* NbWS2Se2 (P3m1), Fe dopant on a Nb site (FeNb), sublattice concentration 1/4: GFN1-xTB (tight binding) electronic DOS in a window of about ±0.4 eV centered on the Fermi energy 0.338 states/eV per atom
* InBP2 (R3m): PBE formation energy 0.1 eV/atom
* BaFe2Al9 (P6/mmm), Cu dopant on a Fe site (CuFe), 25% Cu-doped: PBEsol cell length a 7.946 angstrom, lattice parameter c 3.951 angstrom, ⟨dNN⟩ (dopant site, 9-fold coordination) 2.521 angstrom, ΔV_atom/V_atom 0.689 %
* WMoSe4 (Pmmn): LDA calculated smallest valence-to-conduction band gap at the same k-point 1.162 eV; vs experimental value: WMoSe4 (alloy, P63/mmc): smallest direct gap = 1.6 eV (80 K, reflectance)
* MoWSi4 (Cmmm): PBE V/N 14 Å³/atom
* Si2GeSn(11-20) slab (P3m1), H-terminated 6.2 Å slab: PBE slab thickness between the outermost non-H nuclei 4.242 angstrom, shortest distance between non-H atoms 2.419 angstrom
* TiSnGe4O12 (C2): vdW-DF-C09 harmonic average of the effective mass of holes over crystal directions 2.241 m_0, mixing energy relative to TiGe2O6 and SnGe2O6 in the C2/c structure 2.935 meV/atom
* vacancy-ordered double perovskite cesium hexabromoplatinate(110) slab, 3.9 Å thick film: PBE conduction band minimum below the vacuum level 4.4 eV
* ZrTiN2O(010) slab (Cc), 8.1 Å thick film: PBE average nearest-neighbour interatomic distance 1.962 angstrom, slab thickness between the outermost nuclei 6.999 angstrom, minimum interatomic distance 1.868 angstrom
* Hf2IrPtSi2 (Pmc2_1): r2SCAN electronic DOS in a window of about ±0.4 eV centered on the Fermi energy 0.444 states/eV per atom
* Hf2InC MAX phase (P63/mmc), Ag substituting for In, 1 in 8: PBEsol electronic DOS in a window of about ±0.4 eV centered on the Fermi energy 0.358 states/eV per atom
* hafnium titanate (HfTiO4) (Pmn2_1), (100) surface, 5.8 Å thick film: PBE conduction band minimum below the vacuum level 3.6 eV
* BiSbSe2I2 (P2_1/m): PET-OMat-S+D3(BJ) (machine-learned potential) formation energy -0.5 eV/atom
* GaAl2As3, film with its surfaces parallel to the (100) planes, ~8 Å thick ({110} of the parent cubic lattice), outermost As replaced by Sb: HSE06@PBE calculated smallest valence-to-conduction band gap at the same k-point 1.555 eV
* HfTaSn2S8 (P2/m), 2D slab, 2 ML: PBE+D3(BJ) electronic DOS in a window of about ±0.2 eV centered on the Fermi energy 0.149 states/eV per atom
* Nb4NiSi (P4/mcc): SevenNet-0 (machine-learned potential) formation energy -0.4 eV/atom
* CeNi2As2 (I4/mmm), (100) surface, 8.0 Å film: PBEsol average nearest-neighbour interatomic distance 2.425 angstrom, slab thickness between the outermost nuclei 6.612 angstrom, minimum interatomic distance 2.277 angstrom
* WC-type niobium nitride: MACE-MPA-0 (machine-learned potential) formation energy -1.1 eV/atom; vs experimental value: NbN (hexagonal): formation enthalpy = -56.8 kcal/mol
* RuCoNiCu(100) slab (I-4m2), 5.3 Å thick film: r2SCAN electronic DOS in a window of about ±0.2 eV centered on the Fermi energy 1.636 states/eV per atom
* Bi2SeSI2 (Pmc21): PET-MAD-S 1.6 (machine-learned potential) Debye temperature (elastic) 101.6 K
* indium(I) iodide (InI), film with its surfaces parallel to the (010) planes, thickness ≈ 12 Å, K substituted for the outermost In: HSE06@PBE calculated band gap 1.8 eV
* MgZn(001) slab (C2/m), 18.4 Å thick film: PET-MAD-S 1.6 (machine-learned potential) surface energy γ 0.9 J m-2
* alpha-germanium selenide (Pnma): HSE06@PBE calculated band gap 1.1 eV; vs experimental value: band gap = 1.16 eV (orthorhombic)
* Si5GeN8 (Pm), C substituting for N (site 1 of 8), 1 in 16: PBE calculated largest Eg near the Fermi energy 2.148 eV, calculated HOMO-LUMO energy gap ΔEHL 0.420 eV